* 4H-zinc(II) sulfide in P6<sub>3</sub>mc, initial space group P63mc: LDA computed smallest direct gap 2.153 eV; vs experiment: band gap 3.85 eV (4H)
* AlBaGeH in P3m1, +2% biaxial strain parallel to (0001), zero out-of-plane strain: HSE06@PBE computed smallest direct gap 1.562 eV
* 2H-SiC in P63mc, +2.4% uniaxial strain along [0001], other dimensions held: LDA computed smallest direct gap 4.135 eV; vs experiment: unstrained SiC (cubic, F-43m): smallest direct gap 6.0 eV (300 K)
* rock-salt sodium bromide: HSE computed smallest direct gap 5.301 eV; vs experiment: band gap 7.7 eV (single crystal)
* zinc-blende BP in F-43m, +3% biaxial strain in the (001) plane, other dimensions held: PBE0 computed smallest direct gap 4.708 eV; vs experiment: BP (F-43m): smallest direct gap 4.25 eV (film, photo- and electroreflectance)
* zinc-blende AlP in F-43m, -2% biaxial strain in the (001) plane: GGA-PBEsol computed smallest direct gap 3.221 eV; vs experiment: unstrained AlP (F-43m): smallest direct gap 3.6 eV (298 K)
* Mg<sub>2</sub>SrSb<sub>2</sub> in P-3m1: TASK computed smallest direct gap 3.132 eV
* Sr<sub>2</sub>NH (strontium nitride hydride) in R-3m, uniaxial strain ε = +2.4% along [11-20]: PBE+D4 computed smallest direct gap 1.757 eV
* ordered Mg<sub>0.5</sub>Zn<sub>0.5</sub>Te in P-4m2, under biaxial strain of -4.5% in the (001) plane: GGA-PBEsol computed smallest direct gap 1.565 eV
* ZnTe in F-43m: LDA computed smallest direct gap 1.293 eV; vs experiment: band gap 2.26 eV (cubic, 300 K)
* AgAlS2 in P3m1, +1.5% uniaxial strain along [0001]: HSE06@PBE computed smallest direct gap 2.802 eV; vs experiment: unstrained AgAlS2 (chalcopyrite, I-42d): band gap 3.13 eV
* NaCl (common salt), under 2 GPa: HSE06@PBE computed smallest direct gap 6.775 eV; vs experiment: NaCl (Fm-3m) at ambient pressure: band gap 8.5 eV
* AlBN<sub>2</sub> in P-4m2, under biaxial strain of +1.5% in the (001) plane: HSE06@PBE computed smallest direct gap 4.325 eV
* clausthalite (lead monoselenide), uniaxial strain ε = +1.2% along [001]: HSE computed smallest direct gap 0.762 eV; vs experiment: unstrained PbSe (rocksalt, Fm-3m): smallest direct gap 0.29 eV (300 K)
* LiF (lithium fluoride), +1% biaxial strain parallel to (111), zero out-of-plane strain: PBE0@PBE computed smallest direct gap 12.06 eV; vs experiment: unstrained LiF (Fm-3m): band gap 14.2 eV
* AlIn<sub>2</sub>PAs<sub>2</sub> in I-4m2, constrained to the In<sub>2</sub>GaPAs<sub>2</sub> lattice: HSE computed smallest direct gap 1.509 eV
* InP (indium monophosphide), under 4 GPa: HSE computed smallest direct gap 1.809 eV; vs experiment: InP (cubic (-43m), F-43m) at ambient pressure: band gap 1.35 eV
* ordered InP<sub>0.5</sub>As<sub>0.5</sub> in I-42d: LDA (remark: doubtful: the gap is so narrow that the bands may be crossed or inverted) computed smallest direct gap 0.070 eV
* AlGa<sub>2</sub>N<sub>3</sub> in P3m1, under biaxial strain of +2% in the (0001) plane: B3LYP computed smallest direct gap 3.854 eV; vs experiment: AlGa2N3 (alloy, P63mc): band gap 4.09 eV (film, photoluminescence peak)
* β-beryllium monoxide, shear strain of +2.25% between the [100] and [001] directions: r²SCAN computed smallest direct gap 8.068 eV; vs experiment: unstrained BeO (P63mc): band gap 10.5 eV
* vacancy-ordered double perovskite cesium hexabromoplatinate(IV) in Fm-3m: HSE06@PBE computed smallest direct gap 2.396 eV; vs experiment: optical gap 1.88 eV (powder)
* NaInSe2 in R-3m, +2.4% biaxial strain in the (0001) plane: PBE+rVV10L computed smallest direct gap 0.986 eV
* cubic potassium tantalum oxide, under 5 GPa: HSE06@PBE computed smallest direct gap 4.583 eV; vs experiment: KTaO3 (Pm-3m) at ambient pressure: smallest direct gap 4.15 eV (295 K, spectroscopic ellipsometry)
* hexagonal diamond elemental silicon in P6<sub>3</sub>/mmc: LDA computed smallest direct gap 0.933 eV; vs experiment: Si (Fd-3m): smallest direct gap 3.4 eV (298 K, at Γ)
* ordered Si<sub>0.5</sub>Ge<sub>0.5</sub> in P-6m2, under biaxial strain of +1.2% in the (0001) plane: GGA-PBE computed smallest direct gap 0.246 eV
* CsBr<sub>2</sub>F in P4/mmm, under biaxial strain of +1% in the (001) plane: GGA-PBEsol computed smallest direct gap 1.798 eV
* Zn<sub>2</sub>CaP<sub>2</sub> in P-3m1: GGA-PBE computed smallest direct gap 0.988 eV
* AlN (aluminium nitride), under 10 GPa: HSE06@PBE computed smallest direct gap 5.973 eV; vs experiment: AlN (adamantine, P63mc) at ambient pressure: band gap 6.2 eV (300 K)
* BaAlSiH in P3m1, -2.4% uniaxial strain along [0001], other dimensions held: LDA computed smallest direct gap 1.148 eV
* Na3OCl in Pm-3m, +1% biaxial strain in the (001) plane: GW (G0W0@PBE) computed smallest direct gap 4.051 eV
* ordered Mg<sub>0.5</sub>Hg<sub>0.5</sub>S in P-4m2, under biaxial strain of +1% in the (001) plane: GW (G0W0@PBE) computed smallest direct gap 1.973 eV
* parascandolaite (potassium trifluoromagnesate): HSE06@PBE computed smallest direct gap 9.810 eV